Calculated properties

* ZnSiN2 (P3m1), neutral N vacancy (next to 1 Si), 36-atom cell, from the pure elements: SevenNet-0 (machine-learned potential) ΔEf 1.75 eV
* TiZrN₂ (R3̄m), (101̄0) slab, t_film = 5.4 Å: DFT-PBE workfunction 3.80 eV
* In₂TeSe (R3m), ultrathin sheet, 1 ML: PBE+D3(BJ) cleavage energy 0.31 J m⁻²
* 2H-SiC (P63mc), (10-10) surface, 8.0 Å film, hydrogen-capped: HSE06@PBE electron affinity (EA) 1.58 eV
* HgPd₃ (P6₃/mmc): DFT-PBE (remark: doubtful) electronic DOS in a window of about ±0.4 eV centered on the Fermi energy 0.758 states/eV per atom
* Al₂PAs (R3m), (112̄0) slab, t_film = 5.9 Å: HSE06@PBE electron affinity (EA) 4.91 eV
* Ti₄HfSe₁₀ (P3̄m1), Vac_Ti⁰ center (site 1 of 2), supercell size: 45 atoms, reference: pure elements: optB88-vdW (remark: doubtful: it includes the strain energy of another functional's geometry) ΔEf 5.65 eV
* LaLuO₃ (lanthanum lutetium oxide) (P3m1), (112̄0) slab, t_film = 7.5 Å: DFT-PBEsol ionization potential 4.20 eV
* Al₃Nb₂Hf₃ (P6₃/mcm), Sc_Nb center, 12.5% Sc-doped: DFT-r2SCAN electronic DOS in a window of about ±0.4 eV centered on the Fermi energy 0.698 states/eV per atom
* L12 Fe₃Ge, (111) slab, t_film = 6.3 Å: DFT (LDA) (remark: doubtful: it includes the strain energy of another functional's geometry) γ_surf 2.07 J m⁻²
* rock-salt tin monoselenide (Fm3̄m), (110) slab, t_film = 4.2 Å: DFT-PBEsol theoretical direct gap Eg,dir 1.415 eV; vs experiment: bulk SnSe (orthorhombic layered Pmcn, Pnma): smallest direct gap = 1.05 eV (300 K, polarised white-light reflection/transmission)
* GeSi₃O₈ (P2/m): DFT-PBEsol unit-cell parameter a 4.250 Å, unit cell dimension b 2.731 Å, cell parameter along the c axis 8.525 Å, angle between the a and c axes of the conventional cell 90.26 deg
* Pd₂CuFe₅N₂ (I4/mmm): DFT-PBE electronic DOS in a window of about ±0.4 eV centered on the Fermi energy 0.786 states/eV per atom, spin polarization near EF -64.44 %, largest atomic spin magnetic moment 2.623 μB, E_mix (ref. Cu₃PdN and Fe₃PdN, both Pm3̄m) 10.62 meV/atom
* PbC2O4 (P-1), sheet, 2 layers: HSE06@PBE electron affinity (EA) 2.32 eV
* NbTaO₅ (Pm), Cl_O center (site 2 of 5), 10% Cl-doped: DFT-PBEsol unit-cell parameter a 3.816 Å, unit cell dimension b 3.960 Å, cell parameter along the c axis 6.893 Å, average nearest-neighbor distance at the 2-coordinate dopant site 2.417 Å, volume change per atom 1.725 %
* ScYN₂ (P4/mmm), (110) slab, t_film = 11.8 Å: DFT-PBE mean NN distance 2.279 Å, film thickness t from the outermost nuclear positions 9.544 Å, shortest interatomic distance 2.159 Å
* MoTaS₃Se (P3m1), S_Ta⁰ center, supercell size: 24 atoms, reference: pure elements: revTPSS (remark: doubtful: it includes the strain energy of another functional's geometry) ΔEf 4.57 eV
* diamond-cubic Ge (Fd-3m), (001) surface, 10.1 Å film, hydrogen-capped: DFT-PBEsol ionization potential 4.70 eV
* ZnMg₂CdSe₂Te₂ (Cmm2): DFT-PBE E_f -0.79 eV per atom
* MoZrN₂ (P6̄m2), Cᵢ⁰ center, 32-atom supercell: DFT (LDA) electronic DOS in a window of about ±0.4 eV centered on the Fermi energy 0.431 states/eV per atom
* D03 NiFe₃: WC total magnetic moment per atom 2.08 μ_B/atom
* chalcopyrite lithium indium telluride (I4̄2d), (110) slab, t_film = 6.9 Å: DFT-PBEsol (remark: doubtful: it includes the strain energy of another functional's geometry) γ_surf 0.34 J m⁻²
* TiVO4 (I-4m2), (100) surface, 3.8 Å film: DFT-PBE γ_surf 0.38 J m⁻²
* Ag₃Zn (P6₃/mmc), Cu_Zn center, 25% Cu-doped: DFT-r2SCAN electronic DOS in a window of about ±0.4 eV centered on the Fermi energy 0.281 states/eV per atom